Simulation summary

Formula & Symmetry & System & Theory & Remark & Result & expt. \\
\hline
AgCNS & Pnnm & Se incorporated on the S sublattice, Se doping level: 6.25% & HSE06 & - & calculated largest energy gap near the Fermi level 3.379 eV; calculated HOMO-LUMO gap 3.379 eV & AgCNS (C2/c): band gap 3.4 eV (powder, nanostructure, diffuse reflectance) \\
BaZn$_3$Ga$_4$ & P4/mmm & - & SG4 & doubtful & DOS within ~0.4 eV of E$_F$ 0.387 states/eV per atom & - \\